Computed values

Calculations on AgInTeSe [Cc] (ordering with P1 symmetry, 67% of pairs unlike) with vdW-DF (remark: doubtful: it includes the strain energy of another functional's geometry) yield an energy relative to the I212121 order of -2.588 meV/atom.

With PBEsol, we obtain for HgZn4S2Te3 [R3m] (remark: without LO-TO splitting) a top optical phonon of 318 cm⁻¹.

With GW (G₀W₀@r²SCAN), we obtain for ordered In0.25Sc0.75N [R3m] (+1.2% (0001) biaxial strain) a calculated smallest direct gap of 2.627 eV.

Calculations on GaPO4 [C2/m] (same cell size and shape as GaVO4) with r2SCAN yield a hole mass (harmonic mean over directions) of 2.674 m_e.

Calculations on cubic NiO (-0.8% (001) biaxial strain) with HSEsol (remark: not the ground state) yield a net moment of 1.00 μB per atom.

Calculations on Cs4Li2PBi [Amm2] with PBEsol yield a median energy of the optical transitions of 2.735 eV.

With r²SCAN-L, we obtain for K4NiO4 [C2/m] (spin-paired calculation) a density of states within about 0.4 eV of the Fermi level of 1.213 states/eV per atom.

With PBEsol, we obtain for NbTe4 [P4/mcc] (+0.75% (100) biaxial strain) an energy relative to the unstrained cell of 0.472 meV/atom and a mean in-plane stress, positive in tension of 0.533 GPa.

With PBEsol, we obtain for CsNa2TaTeSe3 [Cm] a mean electron mass of 0.92 electron masses.

Calculations on MgTa2O6 [P42/mnm] (ε = +3% along [110], all other strain components zero) with r2SCAN yield a mean electron mass of 1.75 electron masses.

Calculations on R-Nb2O5 (+0.75% (100) biaxial strain) with HSE06 yield a calculated band gap of 3.90 eV. Experimentally, unstrained Nb2O5 (phase not stated) has a band gap of 3.48 eV.

Calculations on FrK2Au3Sb2 [R-3m] with PBEsol yield a volume of 31.2 Å³ per atom.

With PET-OMat-S (machine-learned potential), we obtain for In7NAs6 [R3m] an elastic constant C44 of 22.48 GPa, a Poisson's ratio (Hill average) of 0.299, a Vickers hardness (empirical estimate) of 3.641 GPa, a longitudinal speed of sound in a polycrystal of 3.931 km/s, a transverse speed of sound in a polycrystal of 2.105 km/s and an elastic Debye temperature of 231.6 K.

Calculations on NbSe2 [P63mc] (uniaxial strain ε = +1% along [11-20]) with GFN1-xTB (tight binding) yield a volume of 17.7 Å³ per atom. Measurements on unstrained NbSe2 (P-6m2) find a volume of 21.56 Å³/atom (diffraction).

Calculations on NiVO4 [P2/c] (uniaxial strain ε = -1.5% along [010]) with PBEsol yield a density of states within about 0.4 eV of the Fermi level of 0.437 states/eV per atom, a spin polarisation near the Fermi level of 32.71 %, a largest spin moment on one atom of 0.581 μB, an energy relative to the unstrained cell of 1.558 meV/atom and a uniaxial stress, positive in tension of -3.554 GPa.

Calculations on Sc2MnCuSi4 [Amm2] (+2.4% biaxial strain in the (001) plane, other dimensions held) with r2SCAN yield a density of states within about 0.2 eV of the Fermi level of 0.453 states/eV per atom, an energy relative to the unstrained cell of 17.93 meV/atom and a mean in-plane stress, positive in tension of 8.003 GPa.

With vdW-DF2, we obtain for Cs2PdF3Cl [Amm2] a volume of 27.3 Å³ per atom.

With r2SCAN, we obtain for K2NaYCl6 [R-3] a median energy of the optical transitions of 10.19 eV.

Calculations on AlIrLi2 [I4/mmm] (same cell size and shape as MgIrLi2) with AM05 (remark: doubtful) yield a density of states within about 0.2 eV of the Fermi level of 0.396 states/eV per atom and a mean Fermi velocity of 6.472 10⁵ m/s.

Calculations on PtPd3Ge4 [Pm] with SOGGA11 (remark: doubtful: it includes the strain energy of another functional's geometry) yield an energy of formation of -0.56 eV per atom.

With rVV10, we obtain for C3H12AlN [R3m] (+3.6% biaxial strain in the (11-20) plane, other dimensions held) a calculated band gap of 5.16 eV.

Calculations on C14H22CuN4 [P-1] (at a pressure of 0.5 GPa) with LDA (remark: doubtful) yield a mean electron mass of 4.70 electron masses.

Calculations on BaBi2S6 [P-31m] with HSE06 yield a calculated smallest direct gap of 0.974 eV.

With PBEsol, we obtain for PbCoF4 [C2/m] an elastic Debye temperature of 237.7 K.

Calculations on chalcopyrite CuGaS2 [I-42d] with r2SCAN yield a hole mass (harmonic mean over directions) of 0.453 m_e, a shear modulus (Hill average) of 38.18 GPa, a Young's modulus (Hill average) of 99.82 GPa, an elastic constant C11 of 116.6 GPa and an elastic constant C12 of 69.40 GPa. In experiments on it, the hole mass is 0.69 m_e (chalcopyrite).

Calculations on Ag3Ga2AlSeS5 [P1] with BEEF-vdW (remark: doubtful: it includes the strain energy of another functional's geometry) yield an energy of formation of -0.62 eV per atom.

With mBEEF, we obtain for Ga2Se3 [Pnma] (same cell size and shape as Sb2Se3) a median energy of the optical transitions of 4.785 eV.

Calculations on TaCoRu [P63/mmc] with MACE-MPA-0 (machine-learned potential) yield a bulk modulus of 299 GPa.

With rVV10, we obtain for HfSnPt2S8 [P2/m] (remark: without LO-TO splitting) a top optical phonon of 325 cm⁻¹.

Calculations on CdF2 [Pnma] (+1% biaxial strain in the (010) plane) with HSE06 yield a calculated band gap of 4.94 eV. Measurements on unstrained CdF2 (Fm-3m) find an optical gap of 8.0 eV (reflection spectroscopy).

With r2SCAN, we obtain for RuAgCo2Al4 [I4/mmm] a volume of 12.8 Å³ per atom.

With PBEsol, we obtain for Mn2Ga3 [P-3m1] (-2.4% biaxial strain in the (0001) plane) a volume of 13.7 Å³ per atom.